Relaxed structures from a DFT study of Ni on Zr's site in Pb2ZrTiO6 (R3m)

They can include metastable forms and reference structures, such as a clean host or a free molecule. Learned potentials proposed many of the starting structures, and made any amorphous part.

A periodic cell (1 Ni, 78 O, 26 Pb, 13 Ti and 12 Zr atoms, charge -1, atomic moments summing to 1 μB), relaxed in r2SCAN:
130
Lattice="11.4679 -3.3105 4.7477 8.6009 1.6552 -9.4954 2.867 8.2762 9.4954" pbc="T T T"
O 9.942 2.416 -7.617
Ti 8.645 1.665 -6.24
O 7.169 0.824 -5.318
O 10.021 0.798 -5.297
O 12.885 0.819 -5.315
O 15.751 0.815 -5.297
O 8.615 3.309 -5.331
Pb 11.527 3.293 -4.783
Zr 11.515 -0.022 -3.86
Zr 17.224 0.037 -3.919
Zr 8.603 4.93 -3.854
O 13.034 -0.881 -2.853
O 15.746 -0.934 -2.875
O 18.687 -0.939 -2.883
O 5.687 1.746 -2.854
O 11.509 1.745 -2.888
O 10.154 4.079 -2.89
O 12.853 4.07 -2.879
O 17.188 1.747 -2.846
O 7.094 4.04 -2.834
Pb 8.638 1.62 -2.391
Pb 14.366 1.687 -2.417
Pb 11.403 6.659 -2.429
Ti 14.321 -1.648 -1.473
Ti 5.743 3.314 -1.487
Ti 11.499 3.315 -1.517
Ti 17.204 3.294 -1.493
O 2.814 -0.004 -0.557
O 14.389 -0.001 -0.551
O 4.308 2.432 -0.558
O 10.074 2.469 -0.615
O 12.929 2.473 -0.568
O 11.471 4.954 -0.566
O 17.202 4.971 -0.579
O 12.902 7.435 -0.553
O 10.062 7.451 -0.557
O 8.584 0.035 -0.512
O 7.18 2.422 -0.512
O 15.774 2.474 -0.538
O 18.639 2.483 -0.549
Pb 11.289 0.107 -0.062
Pb 8.613 4.768 -0.055
Pb 17.157 0.024 -0.026
Pb 5.863 0.051 -0.025
Pb 14.354 4.963 0.001
Pb 11.497 9.846 -0.016
Ni 8.551 1.612 0.677
Zr 2.906 1.641 0.912
Zr 14.298 1.645 0.918
Zr 11.444 6.561 0.905
O 9.923 0.855 1.714
O 8.585 3.171 1.705
O 11.381 -1.502 1.889
O 4.376 0.76 1.909
O 7.074 0.757 1.873
O 12.716 0.818 1.877
O 15.833 0.76 1.915
O 2.831 3.415 1.893
O 14.375 3.402 1.895
O 20.123 3.368 1.878
O 7.253 5.603 1.889
O 9.93 5.622 1.879
O 18.692 5.647 1.891
O 15.712 5.74 1.874
O 13.015 5.761 1.891
O 11.459 8.334 1.881
Pb 8.631 -1.24 2.175
Pb 6.116 3.111 2.172
Pb 11.082 3.078 2.168
Pb 8.628 8.539 2.245
Pb 14.501 -1.769 2.302
Pb 17.194 3.418 2.323
Pb 14.396 8.195 2.306
Ti 5.731 -0.011 3.258
Ti 11.561 -0.046 3.286
Ti 14.294 4.92 3.265
Ti 20.078 4.997 3.27
Ti 8.598 5.062 3.287
O 7.215 4.042 4.145
O 9.992 4.071 4.147
O 10 -0.774 4.15
O 12.888 -0.811 4.235
O 5.724 1.635 4.201
O 11.401 1.65 4.156
O 17.196 1.602 4.229
O 15.791 4.118 4.183
O 18.63 4.117 4.197
O 14.334 6.615 4.188
O 4.265 4.188 4.26
O 12.948 4.156 4.263
O 8.588 6.573 4.267
O 20.056 6.557 4.254
Pb 8.631 1.697 4.696
Pb 17.262 6.577 4.723
Pb 5.666 6.667 4.742
Pb 11.537 6.679 4.727
Pb 14.354 1.69 4.751
Zr 5.744 3.322 5.592
Zr 11.458 3.331 5.586
Zr 17.253 3.278 5.644
Zr 8.624 8.283 5.618
O 7.253 2.449 6.641
O 9.948 2.436 6.627
O 12.943 2.427 6.605
O 15.635 2.501 6.626
O 17.217 5.031 6.641
O 5.813 5.085 6.61
O 11.45 5.087 6.635
O 4.341 7.381 6.623
O 10.138 7.45 6.648
O 12.814 7.439 6.641
O 7.035 7.502 6.631
Pb 11.528 0.072 7.068
Pb 8.549 4.894 7.074
Pb 14.374 4.862 7.059
Ti 14.383 1.624 8.009
Ti 5.731 6.598 8.02
Ti 11.459 6.596 7.987
O 12.879 0.845 8.918
O 14.299 3.332 8.921
O 7.16 5.778 8.93
O 10.034 5.819 8.943
O 12.898 5.827 8.936
O 18.661 5.816 8.931
O 15.801 5.756 8.956
Pb 11.508 3.238 9.482
Zr 8.643 4.972 10.388
Zr 14.298 5.011 10.391
O 12.824 4.054 11.381
O 8.573 6.7 11.399

A periodic cell (1 Ni, 78 O, 26 Pb, 13 Ti and 12 Zr atoms, charge +1, atomic moments summing to 0.9 μB), relaxed in r2SCAN:
130
Lattice="11.4679 -3.3105 4.7477 8.6009 1.6552 -9.4954 2.867 8.2762 9.4954" pbc="T T T"
O 9.971 2.45 -7.604
Ti 8.627 1.681 -6.244
O 7.199 0.795 -5.334
O 10.047 0.828 -5.312
O 8.606 3.308 -5.316
O 12.942 0.823 -5.227
Pb 11.405 3.316 -4.773
Zr 11.487 -0.029 -3.851
Zr 17.239 0.044 -3.941
Zr 8.562 4.955 -3.864
O 18.691 -0.96 -2.892
O 15.714 -0.855 -2.899
O 11.433 1.745 -2.86
O 5.721 1.766 -2.872
O 10.119 4.088 -2.886
O 12.821 4.071 -2.854
O 12.992 -0.91 -2.835
O 17.187 1.751 -2.847
O 7.06 4.105 -2.835
Pb 11.359 6.627 -2.453
Pb 8.635 1.61 -2.447
Pb 14.439 1.647 -2.419
Ti 14.308 -1.645 -1.478
Ti 5.728 3.338 -1.513
Ti 11.506 3.292 -1.528
Ti 17.203 3.328 -1.499
O 8.588 0.087 -0.563
O 4.34 2.408 -0.569
O 7.226 2.475 -0.551
O 9.979 2.45 -0.568
O 18.652 2.52 -0.561
O 11.417 4.943 -0.572
O 17.173 4.992 -0.568
O 12.929 7.41 -0.558
O 10.07 7.495 -0.556
O 2.794 -0.003 -0.55
O 14.377 0.012 -0.549
O 12.881 2.474 -0.546
O 15.77 2.476 -0.544
Pb 5.929 0.087 -0.1
Pb 11.326 0.067 -0.083
Pb 8.604 4.772 -0.103
Pb 17.122 0.025 -0.045
Pb 14.386 4.987 -0.008
Pb 11.534 9.862 -0.017
Ni 8.612 1.661 0.602
Zr 2.948 1.627 0.927
Zr 14.291 1.661 0.919
Zr 11.409 6.547 0.871
O 9.928 0.89 1.638
O 7.298 0.913 1.654
O 8.625 3.182 1.651
O 5.869 -1.486 1.897
O 11.43 -1.485 1.884
O 4.509 0.805 1.896
O 12.713 0.845 1.887
O 15.816 0.752 1.918
O 2.918 3.416 1.888
O 14.381 3.433 1.893
O 20.156 3.392 1.874
O 7.251 5.593 1.881
O 9.92 5.646 1.885
O 18.674 5.64 1.877
O 13.022 5.81 1.883
O 15.716 5.789 1.883
O 11.568 8.331 1.863
Pb 8.614 -1.217 2.163
Pb 6.122 3.09 2.171
Pb 11.113 3.08 2.175
Pb 8.592 8.538 2.244
Pb 14.501 -1.784 2.301
Pb 17.202 3.457 2.312
Pb 14.147 8.097 2.261
Ti 5.642 -0.062 3.302
Ti 11.603 -0.057 3.302
Ti 14.297 4.915 3.274
Ti 20.071 5.022 3.262
Ti 8.591 5.078 3.294
O 10.044 -0.784 4.145
O 7.229 -0.732 4.144
O 11.391 1.657 4.142
O 7.223 4.049 4.147
O 10.007 4.108 4.147
O 17.162 1.616 4.233
O 5.788 1.659 4.154
O 18.631 4.121 4.185
O 15.8 4.17 4.191
O 8.556 6.603 4.25
O 14.288 6.635 4.186
O 20.01 6.58 4.242
O 12.938 -0.782 4.263
O 4.276 4.223 4.284
O 12.95 4.154 4.261
Pb 8.583 1.686 4.683
Pb 5.669 6.633 4.749
Pb 17.258 6.552 4.729
Pb 11.517 6.654 4.714
Pb 14.37 1.671 4.763
Zr 5.724 3.299 5.585
Zr 11.446 3.318 5.579
Zr 17.26 3.273 5.643
Zr 8.624 8.292 5.614
O 7.245 2.439 6.638
O 12.922 2.376 6.598
O 9.939 2.452 6.634
O 15.624 2.554 6.639
O 17.272 5.046 6.637
O 5.861 5.074 6.609
O 11.491 5.078 6.647
O 4.333 7.356 6.629
O 10.114 7.421 6.646
O 7.026 7.533 6.625
O 12.781 7.451 6.626
Pb 14.386 4.847 7.05
Pb 11.527 0.111 7.053
Pb 8.518 4.913 7.064
Ti 14.382 1.626 8.015
Ti 5.721 6.598 8.02
Ti 11.474 6.57 7.965
O 12.911 0.8 8.912
O 14.26 3.337 8.925
O 7.18 5.812 8.938
O 12.927 5.874 8.944
O 18.701 5.872 8.904
O 15.83 5.74 8.964
O 10.064 5.817 8.951
Pb 11.488 3.284 9.48
Zr 8.635 5.032 10.396
Zr 14.301 5.006 10.399
O 12.8 4.101 11.384

A periodic cell (1 Ni, 78 O, 26 Pb, 13 Ti and 12 Zr atoms, charge +3, atomic moments summing to 0.9 μB), relaxed in r2SCAN:
130
Lattice="11.4679 -3.3105 4.7477 8.6009 1.6552 -9.4954 2.867 8.2762 9.4954" pbc="T T T"
O 10.411 1.831 -7.607
Ti 8.525 1.636 -6.285
O 9.936 0.535 -5.361
O 15.658 0.698 -5.437
O 8.854 3.259 -5.358
O 7.099 0.987 -5.331
O 12.716 1.09 -5.261
Pb 11.402 3.349 -4.824
Zr 17.241 0.038 -3.935
Zr 8.579 4.956 -3.884
Zr 11.472 -0.007 -3.777
O 15.842 -0.98 -2.856
O 13.103 -0.735 -2.856
O 18.94 -0.635 -2.92
O 17.01 1.759 -2.877
O 7.123 3.966 -2.862
O 5.531 1.757 -2.845
O 11.254 1.751 -2.836
O 12.873 3.973 -2.807
O 10.14 4.209 -2.805
Pb 11.411 6.726 -2.5
Pb 8.628 1.689 -2.432
Pb 14.413 1.667 -2.421
Ti 14.31 -1.627 -1.475
Ti 17.19 3.335 -1.505
Ti 5.697 3.369 -1.546
Ti 11.537 3.362 -1.54
O 3.011 0.019 -0.635
O 8.683 0.065 -0.556
O 12.791 2.335 -0.551
O 18.543 2.348 -0.582
O 9.986 7.328 -0.598
O 12.788 7.603 -0.616
O 14.488 0.02 -0.524
O 7.128 2.332 -0.546
O 9.87 2.516 -0.515
O 4.266 2.562 -0.539
O 15.686 2.617 -0.52
O 11.591 4.907 -0.456
Pb 5.929 0.153 -0.216
Pb 11.305 0.14 -0.122
Pb 17.081 0.063 -0.083
Pb 8.614 4.747 -0.113
Pb 14.388 5.018 -0.093
Ni 8.57 1.626 0.626
Zr 2.993 1.605 0.872
Zr 14.243 1.702 0.928
Zr 11.39 6.628 0.85
Zr 17.179 6.637 0.889
O 7.285 0.717 1.676
O 9.929 0.923 1.653
O 8.489 3.152 1.678
O 19.88 3.414 1.836
O 15.809 5.478 1.836
O 11.144 8.407 1.814
O 11.28 -1.497 1.914
O 12.754 0.73 1.909
O 15.86 0.926 1.931
O 4.625 0.988 1.872
O 2.684 3.327 1.919
O 14.034 3.501 1.887
O 10.032 5.554 1.906
O 7.325 5.726 1.891
O 18.748 5.912 1.942
O 13.228 6.35 1.878
O 16.478 8.282 1.976
Pb 8.689 -1.191 2.138
Pb 11.076 3.11 2.142
Pb 14.448 -1.784 2.24
Pb 6.048 3.183 2.157
Pb 8.487 8.4 2.198
Pb 17.289 3.395 2.255
Pb 14.288 8.218 2.494
Ti 14.361 4.894 3.247
Ti 11.593 -0.057 3.323
Ti 5.606 0.033 3.304
Ti 20.056 5.021 3.254
Ti 8.6 5.08 3.293
O 9.922 -0.644 4.113
O 14.635 6.715 4.125
O 5.875 1.63 4.21
O 17.324 1.622 4.218
O 11.511 1.655 4.171
O 4.19 4.05 4.248
O 9.936 4.001 4.157
O 15.682 4.03 4.213
O 7.16 4.162 4.172
O 18.565 4.253 4.194
O 8.715 6.618 4.225
O 12.809 -0.941 4.325
O 12.865 4.422 4.263
O 20.269 6.537 4.31
Pb 8.608 1.733 4.663
Pb 11.51 6.642 4.681
Pb 17.226 6.588 4.68
Pb 5.664 6.673 4.699
Pb 14.345 1.622 4.762
Zr 5.722 3.341 5.596
Zr 11.457 3.346 5.575
Zr 17.237 3.266 5.637
Zr 8.603 8.297 5.617
O 9.999 2.341 6.622
O 15.706 2.34 6.622
O 13.01 2.531 6.589
O 17.122 5.039 6.634
O 5.61 5.09 6.588
O 7.118 7.344 6.602
O 12.875 7.26 6.635
O 4.422 7.542 6.587
O 7.286 2.589 6.674
O 11.27 5.063 6.699
O 10.17 7.548 6.652
Pb 11.47 0.125 7.019
Pb 8.549 4.94 7.042
Pb 14.371 4.859 7.041
Ti 14.364 1.616 8.011
Ti 5.724 6.616 7.99
Ti 11.423 6.584 7.975
O 12.822 0.954 8.948
O 14.415 3.322 8.918
O 7.041 5.615 8.906
O 18.58 5.729 8.94
O 15.73 5.88 8.931
O 8.734 3.325 8.951
O 12.808 5.739 8.963
O 9.931 5.988 9.012
Pb 11.497 3.309 9.448
Pb 2.842 8.166 9.359
Zr 14.295 5.038 10.366
O 12.907 3.937 11.382

A periodic cell (78 O, 26 Pb, 13 Ti and 13 Zr atoms), relaxed in r2SCAN with forces of up to 0.10 eV/Å left:
130
Lattice="11.4679 -3.3105 4.7477 8.6009 1.6552 -9.4954 2.867 8.2762 9.4954" pbc="T T T"
O 10.016 2.326 -7.603
Ti 8.605 1.653 -6.241
O 9.974 0.721 -5.312
O 15.712 0.729 -5.305
O 7.103 0.924 -5.316
O 12.845 0.929 -5.304
O 8.713 3.305 -5.303
Pb 11.476 3.302 -4.778
Zr 11.468 -0.004 -3.864
Zr 17.202 0.006 -3.862
Zr 8.603 4.956 -3.86
O 15.753 -0.994 -2.864
O 18.793 -0.759 -2.869
O 13.056 -0.748 -2.859
O 5.586 1.756 -2.87
O 11.32 1.752 -2.871
O 17.083 1.754 -2.856
O 7.143 3.977 -2.86
O 12.888 3.964 -2.863
O 10.192 4.207 -2.861
Pb 8.624 1.645 -2.44
Pb 14.328 1.657 -2.442
Pb 11.451 6.642 -2.436
Ti 14.333 -1.654 -1.489
Ti 5.738 3.313 -1.49
Ti 11.473 3.321 -1.486
Ti 17.2 3.307 -1.491
O 2.974 0.005 -0.561
O 8.719 0 -0.564
O 14.456 -0.003 -0.555
O 7.1 2.378 -0.56
O 12.84 2.371 -0.567
O 18.582 2.389 -0.56
O 4.24 2.586 -0.562
O 9.977 2.582 -0.565
O 15.711 2.585 -0.561
O 17.312 4.97 -0.565
O 9.977 7.342 -0.564
O 12.846 7.548 -0.559
O 11.592 4.957 -0.547
Pb 5.738 -0.007 -0.038
Pb 11.463 0.015 -0.032
Pb 17.197 -0.002 -0.031
Pb 8.601 4.991 -0.031
Pb 14.346 4.973 -0.035
Zr 2.873 1.652 0.89
Zr 8.598 1.672 0.88
Zr 14.338 1.658 0.888
Zr 11.465 6.624 0.887
Zr 17.21 6.618 0.889
O 11.34 -1.553 1.893
O 7.161 0.65 1.882
O 12.873 0.683 1.89
O 4.457 0.888 1.883
O 10.174 0.889 1.877
O 15.914 0.896 1.888
O 2.751 3.412 1.887
O 8.462 3.412 1.888
O 14.189 3.418 1.877
O 19.938 3.4 1.88
O 10.011 5.638 1.887
O 15.749 5.635 1.882
O 18.785 5.846 1.889
O 7.314 5.863 1.886
O 13.059 5.879 1.889
O 11.344 8.382 1.876
Pb 14.365 -1.677 2.314
Pb 8.604 -1.595 2.304
Pb 5.735 3.323 2.316
Pb 11.48 3.296 2.311
Pb 17.225 3.311 2.306
Pb 8.594 8.289 2.309
Pb 14.32 8.257 2.302
Ti 5.725 0.003 3.258
Ti 11.478 -0.005 3.257
Ti 8.604 4.968 3.257
Ti 14.338 4.964 3.255
Ti 20.068 4.984 3.255
O 12.84 -0.912 4.2
O 9.971 -0.72 4.184
O 5.849 1.659 4.183
O 11.577 1.663 4.184
O 17.317 1.653 4.189
O 4.246 4.049 4.195
O 9.973 4.042 4.191
O 15.715 4.04 4.18
O 7.109 4.236 4.188
O 12.847 4.237 4.187
O 18.582 4.235 4.185
O 8.708 6.616 4.193
O 14.455 6.618 4.19
O 20.192 6.615 4.194
Pb 14.34 1.647 4.717
Pb 8.605 1.662 4.715
Pb 5.74 6.625 4.715
Pb 11.467 6.616 4.717
Pb 17.197 6.626 4.714
Zr 5.735 3.311 5.638
Zr 11.47 3.308 5.635
Zr 17.199 3.315 5.633
Zr 8.606 8.273 5.633
O 10.016 2.325 6.634
O 15.746 2.331 6.634
O 7.321 2.543 6.631
O 13.05 2.542 6.634
O 5.619 5.064 6.641
O 11.332 5.064 6.632
O 17.063 5.071 6.627
O 7.141 7.301 6.633
O 12.877 7.29 6.631
O 4.445 7.502 6.629
O 10.184 7.513 6.632
Pb 11.456 -0.008 7.058
Pb 14.34 4.948 7.061
Pb 8.61 4.958 7.062
Ti 14.332 1.651 8.008
Ti 5.734 6.614 8.006
Ti 11.473 6.617 8.009
O 12.846 0.928 8.94
O 14.442 3.312 8.935
O 7.109 5.706 8.944
O 12.843 5.695 8.938
O 18.576 5.69 8.929
O 9.976 5.9 8.94
O 15.711 5.888 8.933
Pb 11.477 3.293 9.462
Zr 14.337 4.973 10.384
O 12.891 3.957 11.379
O 8.472 6.718 11.384
Pb 14.336 4.967 14.207

A periodic cell (1 Ni, 78 O, 26 Pb, 13 Ti and 12 Zr atoms, charge +6), relaxed in r2SCAN:
130
Lattice="11.4679 -3.3105 4.7477 8.6009 1.6552 -9.4954 2.867 8.2762 9.4954" pbc="T T T"
O 10.073 2.273 -7.649
Ti 8.662 1.649 -6.283
O 7.087 1.058 -5.354
O 8.821 3.339 -5.41
O 9.97 0.679 -5.318
O 12.879 1.045 -5.132
Pb 11.388 3.418 -4.952
Zr 11.466 -0.025 -3.856
Zr 17.249 0.088 -3.868
Zr 8.635 4.953 -3.871
O 18.774 -0.85 -2.958
O 15.817 -1.005 -2.938
O 7.52 3.457 -2.887
O 12.915 3.786 -2.888
O 10.315 4.298 -2.937
O 13.055 -0.716 -2.793
O 7.53 -0.271 -2.836
O 5.465 1.771 -2.836
O 10.785 1.664 -2.715
O 17.061 1.728 -2.75
Pb 11.39 6.705 -2.547
Pb 14.462 1.688 -2.44
Pb 8.604 1.634 -2.276
Ti 5.669 3.245 -1.612
Ti 11.557 3.419 -1.599
Ti 14.324 -1.619 -1.474
Ti 17.235 3.318 -1.479
O 3.019 0.039 -0.606
O 9.037 0.186 -0.648
O 7.18 2.065 -0.556
O 6.427 4.882 -0.611
O 11.634 4.971 -0.623
O 10.03 7.549 -0.56
O 14.588 0.008 -0.519
O 12.723 2.323 -0.546
O 15.665 2.648 -0.51
O 4.37 2.704 -0.462
O 9.659 2.875 -0.479
O 12.885 7.575 -0.487
O 18.528 2.395 -0.418
Pb 5.853 -0.024 -0.169
Pb 17.24 -0.031 -0.214
Pb 11.446 0.074 -0.168
Pb 14.431 4.957 -0.038
Pb 8.367 4.513 0.247
Ni 8.644 1.541 0.654
Zr 11.432 6.577 0.81
Zr 2.933 1.602 0.865
Zr 14.374 1.656 0.903
O 7.619 0.334 1.574
O 10.123 1.055 1.639
O 9.877 5.388 1.62
O 8.238 2.974 1.78
O 18.751 5.72 1.786
O 10.971 -1.547 1.916
O 12.852 0.635 1.877
O 4.607 0.942 1.879
O 2.699 3.359 1.918
O 14.195 3.398 1.919
O 7.316 5.685 1.899
O 15.775 5.666 1.866
O 11.345 8.288 1.912
O 16.08 1.016 1.981
O 19.956 3.311 2.008
O 12.998 5.89 1.951
Pb 11.298 3.151 2.123
Pb 14.399 -1.895 2.176
Pb 5.726 3.241 2.232
Pb 17.273 3.544 2.196
Pb 14.226 8.084 2.225
Pb 8.653 8.491 2.222
Pb 8.813 -1.245 2.477
Ti 20.088 4.985 3.172
Ti 5.614 -0.021 3.303
Ti 11.645 0.044 3.291
Ti 14.328 4.91 3.26
Ti 8.594 5.062 3.366
O 20.212 6.893 3.837
O 7.221 -0.743 4.132
O 5.95 1.711 4.114
O 10.005 4.034 4.078
O 12.863 -0.901 4.221
O 9.985 -0.519 4.196
O 11.633 1.698 4.164
O 4.206 4.033 4.223
O 15.777 3.975 4.175
O 8.842 6.633 4.236
O 14.495 6.642 4.199
O 7.186 4.262 4.274
O 12.938 4.326 4.34
O 18.618 4.434 4.251
Pb 8.529 1.74 4.599
Pb 11.634 6.619 4.564
Pb 14.329 1.699 4.719
Pb 17.259 6.632 4.662
Pb 5.691 6.655 4.709
Zr 5.723 3.306 5.607
Zr 11.437 3.327 5.6
Zr 17.257 3.363 5.611
Zr 8.634 8.319 5.572
O 15.767 2.328 6.574
O 7.281 2.538 6.647
O 13.017 2.559 6.632
O 5.609 5.072 6.641
O 11.17 5.146 6.608
O 12.944 7.13 6.574
O 7.164 7.37 6.598
O 4.41 7.566 6.635
O 10.005 2.366 6.666
O 17.087 5.045 6.656
Pb 14.42 4.935 6.944
Pb 11.602 0.033 7.008
Pb 8.517 4.845 7.026
Ti 11.519 6.534 7.9
Ti 14.365 1.678 7.978
Ti 5.741 6.578 8.015
O 12.846 0.945 8.949
O 14.493 3.322 8.914
O 8.688 3.35 8.916
O 7.12 5.724 8.948
O 12.815 5.671 8.885
O 18.644 5.748 8.919
O 10.004 6.056 8.936
O 15.777 5.913 9.009
Pb 11.451 3.283 9.363
Pb 2.921 8.182 9.401
Zr 14.283 4.972 10.321
Zr 8.651 5.061 10.38
O 12.886 3.863 11.248
O 8.548 6.745 11.492

A periodic cell (1 Ni, 78 O, 26 Pb, 13 Ti and 12 Zr atoms, charge +5, atomic moments summing to 0.9 μB), relaxed in r2SCAN:
130
Lattice="11.4679 -3.3105 4.7477 8.6009 1.6552 -9.4954 2.867 8.2762 9.4954" pbc="T T T"
O 10.063 2.256 -7.611
Ti 8.647 1.673 -6.249
O 8.803 3.325 -5.373
O 9.946 0.654 -5.293
O 15.733 0.833 -5.264
O 7.075 1.04 -5.323
O 12.84 1.043 -5.119
Pb 11.41 3.493 -4.943
Zr 17.251 0.071 -3.871
Zr 11.45 0.005 -3.82
Zr 8.651 4.963 -3.846
O 15.804 -0.998 -2.854
O 18.766 -0.853 -2.897
O 7.513 3.466 -2.861
O 12.917 3.777 -2.879
O 10.319 4.313 -2.895
O 13.035 -0.741 -2.784
O 7.537 -0.264 -2.794
O 5.459 1.763 -2.787
O 10.774 1.666 -2.667
O 17.072 1.722 -2.729
Pb 11.416 6.744 -2.508
Pb 14.495 1.708 -2.431
Pb 8.59 1.65 -2.217
Ti 5.656 3.247 -1.58
Ti 11.564 3.425 -1.576
Ti 17.249 3.315 -1.469
Ti 14.347 -1.606 -1.443
O 3.006 0.038 -0.585
O 8.991 0.21 -0.576
O 6.403 4.885 -0.586
O 11.677 4.966 -0.591
O 14.564 -0.005 -0.47
O 7.16 2.117 -0.506
O 12.725 2.334 -0.511
O 15.664 2.632 -0.499
O 9.65 2.911 -0.456
O 17.291 4.998 -0.525
O 10.022 7.45 -0.547
O 12.871 7.577 -0.48
O 18.504 2.357 -0.391
O 4.332 2.709 -0.449
Pb 17.273 0.024 -0.202
Pb 5.872 0.007 -0.093
Pb 11.419 0.095 -0.098
Pb 11.486 9.825 -0.052
Pb 14.431 4.954 -0.014
Pb 8.362 4.549 0.27
Ni 8.624 1.591 0.716
Zr 11.43 6.557 0.842
Zr 2.916 1.593 0.898
Zr 14.355 1.663 0.921
O 7.555 0.476 1.671
O 10.134 1.118 1.665
O 9.872 5.405 1.664
O 8.242 3.032 1.834
O 11.193 -1.515 1.938
O 12.846 0.716 1.946
O 4.575 0.939 1.917
O 2.683 3.341 1.938
O 14.225 3.417 1.932
O 7.301 5.69 1.923
O 15.78 5.673 1.921
O 18.779 5.795 1.856
O 11.328 8.28 1.919
O 5.683 -1.517 2.011
O 16.086 1.023 1.996
O 19.929 3.339 1.987
O 13.007 5.886 1.984
Pb 14.373 -1.868 2.23
Pb 11.331 3.127 2.165
Pb 17.242 3.508 2.231
Pb 8.655 8.497 2.248
Pb 5.724 3.231 2.262
Pb 14.193 8.098 2.271
Pb 8.672 -1.465 2.371
Ti 5.615 -0.038 3.348
Ti 11.582 -0.019 3.3
Ti 14.318 4.916 3.296
Ti 20.069 4.971 3.26
Ti 8.595 5.057 3.396
O 5.961 1.696 4.14
O 9.985 4.031 4.128
O 20.191 6.725 4.087
O 9.928 -0.596 4.162
O 11.553 1.678 4.206
O 15.757 3.95 4.202
O 4.195 4.006 4.244
O 14.473 6.631 4.244
O 12.836 -0.9 4.262
O 7.169 4.259 4.29
O 18.593 4.364 4.268
O 8.832 6.625 4.274
O 12.919 4.3 4.352
Pb 8.546 1.676 4.533
Pb 11.629 6.635 4.6
Pb 14.281 1.671 4.735
Pb 5.722 6.678 4.744
Pb 17.258 6.654 4.717
Zr 5.744 3.313 5.635
Zr 11.429 3.314 5.62
Zr 17.229 3.357 5.639
Zr 8.633 8.332 5.61
O 15.739 2.308 6.61
O 11.169 5.146 6.648
O 12.942 7.135 6.617
O 7.173 7.345 6.627
O 4.435 7.551 6.647
O 9.995 2.372 6.715
O 7.275 2.523 6.681
O 12.983 2.504 6.658
O 17.09 5.036 6.676
O 5.615 5.056 6.677
Pb 11.629 0.068 7.016
Pb 14.443 5.033 7.003
Pb 8.533 4.838 7.066
Ti 11.503 6.535 7.933
Ti 14.376 1.714 7.996
Ti 5.752 6.582 8.042
O 12.812 5.704 8.945
O 12.84 0.919 8.965
O 14.46 3.307 8.961
O 7.108 5.721 8.99
O 18.614 5.718 8.969
O 15.762 5.882 8.989
O 9.996 6.05 8.96
Pb 11.486 3.31 9.451
Zr 14.308 5.016 10.376
Zr 8.634 5.051 10.416
O 12.901 3.921 11.336

A periodic cell (78 O, 26 Pb, 13 Ti and 13 Zr atoms), relaxed in r2SCAN:
130
Lattice="11.4679 -3.3105 4.7477 8.6009 1.6552 -9.4954 2.867 8.2762 9.4954" pbc="T T T"
O 9.984 2.35 -7.614
Ti 8.607 1.665 -6.247
O 9.978 0.727 -5.316
O 15.715 0.735 -5.308
O 7.112 0.911 -5.317
O 12.856 0.902 -5.305
O 8.689 3.307 -5.314
Pb 11.489 3.343 -4.784
Zr 11.472 0.017 -3.867
Zr 17.206 0.014 -3.86
Zr 8.606 4.975 -3.869
O 15.737 -0.99 -2.869
O 13.027 -0.802 -2.869
O 18.749 -0.822 -2.865
O 5.605 1.763 -2.876
O 11.35 1.755 -2.862
O 17.077 1.754 -2.851
O 7.156 3.978 -2.869
O 12.886 3.98 -2.872
O 10.189 4.191 -2.878
Pb 8.603 1.684 -2.447
Pb 14.354 1.731 -2.442
Pb 11.435 6.648 -2.43
Ti 14.345 -1.631 -1.498
Ti 5.73 3.307 -1.488
Ti 11.464 3.318 -1.494
Ti 17.222 3.305 -1.497
O 2.964 0.012 -0.572
O 8.72 -0.004 -0.565
O 14.434 0.003 -0.56
O 7.113 2.387 -0.575
O 12.848 2.406 -0.562
O 4.249 2.577 -0.56
O 9.979 2.582 -0.572
O 15.703 2.592 -0.573
O 11.565 4.973 -0.568
O 9.989 7.38 -0.558
O 12.845 7.551 -0.564
O 18.578 2.417 -0.542
Pb 5.724 -0.033 -0.03
Pb 11.47 0.027 -0.034
Pb 17.225 0.002 -0.032
Pb 14.347 4.941 -0.032
Pb 8.583 4.962 -0.031
Zr 2.87 1.632 0.882
Zr 14.34 1.648 0.885
Zr 8.59 1.651 0.875
Zr 11.461 6.601 0.887
Zr 17.201 6.612 0.884
O 11.351 -1.537 1.88
O 7.144 0.671 1.882
O 12.869 0.701 1.886
O 4.441 0.862 1.884
O 10.179 0.905 1.876
O 15.929 0.901 1.881
O 2.716 3.392 1.872
O 8.468 3.408 1.866
O 14.219 3.415 1.871
O 19.983 3.407 1.888
O 15.746 5.641 1.882
O 9.994 5.651 1.893
O 7.298 5.84 1.885
O 18.783 5.833 1.876
O 13.058 5.865 1.881
O 11.367 8.365 1.876
Pb 14.364 -1.71 2.308
Pb 8.58 -1.644 2.319
Pb 11.443 3.248 2.306
Pb 5.752 3.308 2.313
Pb 17.19 3.307 2.314
Pb 14.308 8.224 2.309
Pb 8.612 8.324 2.301
Ti 5.722 -0.004 3.259
Ti 11.474 -0.021 3.257
Ti 8.603 4.979 3.253
Ti 14.326 4.95 3.257
Ti 20.058 4.973 3.258
O 12.848 -0.905 4.188
O 9.978 -0.743 4.184
O 5.825 1.648 4.185
O 11.566 1.654 4.184
O 17.319 1.65 4.183
O 4.236 4.038 4.185
O 9.966 4.031 4.177
O 15.716 4.038 4.174
O 7.108 4.212 4.172
O 12.845 4.226 4.188
O 18.58 4.225 4.184
O 8.691 6.61 4.202
O 14.43 6.612 4.182
O 20.157 6.62 4.186
Pb 14.321 1.627 4.714
Pb 8.591 1.672 4.713
Pb 11.486 6.62 4.713
Pb 17.198 6.63 4.713
Pb 5.754 6.67 4.71
Zr 5.735 3.339 5.627
Zr 11.47 3.312 5.63
Zr 17.195 3.31 5.638
Zr 8.616 8.276 5.63
O 9.99 2.347 6.627
O 15.731 2.315 6.627
O 7.293 2.524 6.617
O 13.02 2.501 6.632
O 5.636 5.082 6.638
O 11.325 5.064 6.622
O 17.071 5.055 6.629
O 7.13 7.337 6.626
O 12.884 7.277 6.619
O 4.444 7.517 6.623
O 10.186 7.509 6.636
Pb 11.557 0.02 7.045
Pb 14.361 5.036 7.049
Pb 8.633 4.947 7.058
Ti 14.35 1.68 8.001
Ti 5.734 6.603 8.001
Ti 11.47 6.628 8.002
O 12.851 0.901 8.923
O 8.688 3.328 8.914
O 14.427 3.304 8.941
O 7.123 5.736 8.944
O 12.85 5.703 8.926
O 18.577 5.705 8.93
O 9.99 5.883 8.933
O 15.716 5.878 8.924
Pb 11.489 3.324 9.464
Pb 2.856 8.244 9.458
Zr 14.334 4.985 10.378
O 12.881 3.996 11.378
O 8.501 6.713 11.377
